{"formula": "CuIrI6", "sg": "No. 12", "xc": "HSE06+D3(BJ)", "remark": "doubtful: it includes the strain energy of another functional's geometry", "E_f [eV/atom]": -0.4}
{"formula": "wurtzite LiBr", "sg": "P63mc", "xc": "PBEsol", "hole eff. mass (directional harmonic avg.) [m_e]": 1.048}
{"formula": "Sr2HfNbSe6", "sg": "No. 123", "xc": "PBEsol", "E_f [eV/atom]": -1.2}
{"formula": "Ti5WZn2", "sg": "I4/mmm", "xc": "PET-OMAD-S (machine-learned potential)", "lowest q = 0 optical phonon frequency ν_opt (minus sign if imaginary) [cm^-1]": 88.66}
{"formula": "AlInN2", "sg": "No. 156", "xc": "HSE06@PBE", "calculated lowest direct bandgap [eV]": 2.049, "measured": "Al0.5In0.5N (alloy, wurtzite, P63mc): optical gap = 2.56 eV (film, sputtered on sapphire, degenerate n-type 10^20-10^21 cm-3, Burstein-Moss shifted)"}
{"formula": "Pd3Cd", "sg": "No. 221", "xc": "LAK", "density of states within about 0.2 eV of the Fermi energy [states/eV per atom]": 0.958, "average v_F [10⁵ m/s]": 3.661}
{"formula": "Ag3AsO4", "sg": "P-43n", "case": "-2% biaxial strain in the (001) plane", "xc": "HSE06", "remark": "doubtful", "calculated lowest direct bandgap [eV]": 1.247, "measured": "Ag3AsO4 (P-43n): optical gap = 1.55 eV (from a Tauc plot for direct transitions, at an unstated temperature, by diffuse reflectance, on a powder)"}
{"formula": "YMnC", "sg": "No. 131", "xc": "HSE06", "remark": "not the ground state; doubtful", "V/N [Å³ per atom]": 17}
{"formula": "Rh4Zn3Sb", "sg": "No. 139", "xc": "HSE06", "calculated bandgap [eV]": 0.0}
{"formula": "CeCdPO", "sg": "No. 166", "case": "keeping the CeZnPO lattice", "xc": "PBEsol", "density of states within about 0.2 eV of the Fermi energy [states/eV per atom]": 1.561, "spin polarisation of the electronic states near the Fermi level [%]": 63.81, "max. atomic spin moment m_s [μB]": 0.651}
{"formula": "PtS2O8", "sg": "No. 12", "xc": "LDA", "remark": "doubtful: it includes the strain energy of another functional's geometry", "E_f [eV/atom]": -1.3}
{"formula": "GdSc2ZnN", "sg": "No. 123", "xc": "HISS", "density of states within about 0.2 eV of the Fermi energy [states/eV per atom]": 0.348, "spin polarisation of the electronic states near the Fermi level [%]": -24.19, "Voigt–Reuss–Hill shear modulus [GPa]": 75.79, "isotropic Young's modulus in the Voigt–Reuss–Hill (VRH) scheme [GPa]": 182.8, "C11 [GPa]": 186.8, "C12 [GPa]": 86.25}
{"formula": "MnPtCo3Ni3", "sg": "Amm2", "xc": "PBEsol", "density of states within about 0.2 eV of the Fermi energy [states/eV per atom]": 1.217, "spin polarisation of the electronic states near the Fermi level [%]": -32.88, "max. atomic spin moment m_s [μB]": 3.022}
{"formula": "LiAgSi2", "sg": "No. 187", "xc": "r²SCAN", "lowest q = 0 optical phonon frequency ν_opt (minus sign if imaginary) [cm^-1]": 68.36}
{"formula": "CsInHgSe2", "sg": "Cmme", "xc": "LDA", "density of states within about 0.2 eV of the Fermi energy [states/eV per atom]": 0.141}
{"formula": "Zn4P6N12S", "sg": "No. 217", "xc": "HSE06", "calculated lowest direct bandgap [eV]": 6.002, "hole eff. mass (directional harmonic avg.) [m_e]": 1.964}
{"formula": "ThTeF2", "sg": "Pmmn", "xc": "B1WC", "strong-absorption onset (α = 10 μm⁻¹) [eV]": 2.500, "spectral reflectance at 589 nm [%]": 24.01, "n(589 nm)": 2.921, "imaginary refractive index (589 nm)": 0.001, "n(193 nm)": 2.343, "imaginary refractive index (193 nm)": 1.741}
{"formula": "SnSi4C3Ge2", "sg": "No. 44", "case": "ε_biax = +1% in the (100) plane", "xc": "LDA", "density of states within about 0.2 eV of the Fermi energy [states/eV per atom]": 0.167}
{"formula": "ScPd2", "sg": "No. 227", "xc": "LDA", "calculated bandgap [eV]": 0.0}
{"formula": "Hf2BiSb3", "sg": "Fmm2", "xc": "MACE-MPA-0 (machine-learned potential)", "lowest q = 0 optical phonon frequency ν_opt (minus sign if imaginary) [cm^-1]": 50.32}
{"formula": "Sr2Ca2MgCdP4", "sg": "No. 8", "xc": "PBEsol", "average electron effective mass [m_e]": 0.35}
{"formula": "MgMnSi", "sg": "No. 129", "xc": "r²SCAN", "calculated bandgap [eV]": 0.0}
{"formula": "TaNbAsO7F", "sg": "Amm2", "case": "on the lattice of TaNbSbO7F", "xc": "r²SCAN", "density of states within about 0.4 eV of the Fermi energy [states/eV per atom]": 0.192}
{"formula": "Si5Te6", "sg": "No. 12", "xc": "r²SCAN", "mean Te-site bond distance (CN = 5) [Å]": 2.849}
{"formula": "post-perovskite magnesium metagermanate", "xc": "LDA", "hole eff. mass (directional harmonic avg.) [m_e]": 1.671}
{"formula": "LiH4PCO3", "sg": "No. 14", "case": "[010] axis strained uniaxially by +1.2%", "xc": "rVV10", "remark": "doubtful: the cell may not be fully relaxed", "average electron effective mass [m_e]": 0.60}
{"formula": "ZnHgSe2", "sg": "No. 11", "xc": "r2SCAN+rVV10", "E_f [eV/atom]": -0.4}
{"formula": "Sn2GeTeSe3", "sg": "P1", "xc": "PBEsol", "V/N [Å³ per atom]": 26}
{"formula": "YAlCl6", "sg": "No. 5", "xc": "PBEsol", "calculated bandgap [eV]": 4.4}
{"formula": "chalcopyrite zinc silicon phosphide", "case": "ε_biax = +0.8% in the (001) plane", "xc": "r²SCAN", "calculated bandgap [eV]": 1.5, "measured": "unstrained ZnSiP2 (chalcopyrite, I-42d): band gap = 2.17 eV"}
{"formula": "Cr2AgSe4", "sg": "No. 227", "case": "uudd state", "xc": "HSE06", "calculated bandgap [eV]": 0.0}
{"formula": "AgPd3Au2Sn8", "sg": "No. 6", "xc": "r²SCAN", "unit cell dimension a [Å]": 7.680, "unit cell dimension b [Å]": 4.371, "length of lattice vector c [Å]": 9.695, "crystallographic density D_x [g/cm^3]": 9.351, "mean NN distance [Å]": 2.760, "β angle of the conventional unit cell [°]": 105.0}